DFT results

Within PET-OMat-S (machine-learned potential), Co1 Ge3 Hf3 Pd2 in Amm2 is found to have a volume of 16.5 Å³/atom.

Within PBEsol, ordered Al0.5In0.5As0.5Sb0.5 in Pmm2 is found to have a volume of 28.5 Å³/atom.

Within vdW-DF, cubic perovskite lead metastannate is found to have a volume of 14.9 Å³/atom. When PbSnO3 (Fd-3m) is measured, the volume is 15.39 Å³/atom (diffraction).

KOsCa2O6 in Fm-3m was studied in rVV10, where its volume equals 15.1 Å³/atom.

Within PET-OMAD-S (machine-learned potential), CsCl-type thallium bromide in Pm-3m is found to have a volume of 30.0 Å³/atom. Experimentally, it has a volume of 31.52 Å³/atom (diffraction).

Within PBEsol, O6 Ru1 Sr2 Ta1 in P4/mmm (-0.8% (001) biaxial strain) is found to have a volume of 12.4 Å³/atom.

Within r²SCAN, NbVO5 in Pmn21 is found to have a volume of 13.1 Å³/atom.

Ca1 Ga2 in P6/mmm was studied in PBE+D3, where its volume equals 22.2 Å³/atom.

Within WC, 1T-nickel ditelluride is found to have a volume of 22.1 Å³/atom. Experimentally, it has a volume of 22.94 Å³/atom (diffraction).

NbPF in Cmmm (-2.4% uniaxial strain along [010]) was studied in PET-MAD-S 1.6 (machine-learned potential), where its volume equals 16.2 Å³/atom.

Within CHGNet 0.3.0+D3(BJ) (machine-learned potential), berlinite (AlPO4) in P3121 (-0.8% biaxial strain in the (0001) plane) is found to have a volume of 12.6 Å³/atom. Experimentally, unstrained AlPO4 (P3121) has a volume of 12.89 Å³/atom (diffraction).

Within PBEsol, ordered W0.5Mo0.5O3 in P2_1/c is found to have a volume of 13.3 Å³/atom.

Within PBE, ordered Ta0.5Nb0.5P in Imm2 (-2% (001) biaxial strain) is found to have a volume of 15.6 Å³/atom.

PtAu2NiSi4 in Pm was studied in r2SCAN+rVV10, where its volume equals 16.1 Å³/atom.

Within PBE, ordered Ge0.75Si0.25 in R3m (-3% (10-10) biaxial strain) is found to have a volume of 22.0 Å³/atom.

Within PBE, Cl1 N2 P1 Ta2 in Pc (-1% (010) biaxial strain) is found to have a volume of 14.3 Å³/atom.

FeCoB2 in P21/m (-1.5% uniaxial strain along [010]) was studied in PET-OMat-S (machine-learned potential), where its volume equals 7.8 Å³/atom.

B2 Ga3 P3 Sb2 in R3m (external pressure of 4 GPa) was studied in PBE, where its volume equals 19.0 Å³/atom.

Se5 Ta1 V1 in I4mm was studied in PBEsol, where its volume equals 36.3 Å³/atom.

ordered Ca0.5Sr0.5SnO3 in P4/mmm (external pressure of 1.5 GPa) was studied in rigid-ion Morse (force field), where its volume equals 13.1 Å³/atom.

Within LDA, KAlRu2O6 in Imm2 (-0.5% biaxial strain in the (001) plane) is found to have a volume of 10.3 Å³/atom.

Within MACE-MPA-0 (machine-learned potential), Fe (iron) in I4/mmm (remark: doubtful) is found to have a volume of 10.3 Å³/atom. In the lab, Fe (Im-3m) shows a volume of 11.70 Å³/atom (8 K, diffraction).

Hg2Zn3SeTe4 in Imm2 (-3% biaxial strain in the (001) plane) was studied in PET-OMat-S (machine-learned potential), where its volume equals 30.3 Å³/atom.

Pb1 Sn4 Te5 in I4/mmm was studied in r²SCAN, where its volume equals 32.9 Å³/atom.

TaAs in I41md was studied in MS2, where its volume equals 17.0 Å³/atom.

Within SevenNet-0 (machine-learned potential), Ba2 O6 Pb1 Ti1 in P4/mmm is found to have a volume of 14.8 Å³/atom.

Within PET-OMat-S (machine-learned potential), RuPdNiSi6 in P3m1 is found to have a volume of 14.9 Å³/atom.

Al5 Co1 W2 in P4/mmm (+1.5% uniaxial deformation along [100]) was studied in PW91, where its volume equals 14.8 Å³/atom.

Within r2SCAN+D4, cristobalite-like boron phosphate (-0.5% uniaxial deformation along [100]) is found to have a volume of 10.3 Å³/atom. When unstrained BPO4 (I-4) is measured, the volume is 10.38 Å³/atom (diffraction).

Ca2 Mn1 O6 Ti1 in P4/mmm was studied in LDA (remark: not the ground state), where its volume equals 10.5 Å³/atom.

Within SevenNet-0 (machine-learned potential), ordered Sn0.5Si1.5GeC in Pm (-1.6% (010) biaxial strain) is found to have a volume of 16.3 Å³/atom.

Within EAM (force field), Au1 Pd1 in R-3m (-0.5% (10-10) biaxial strain) is found to have a volume of 15.8 Å³/atom.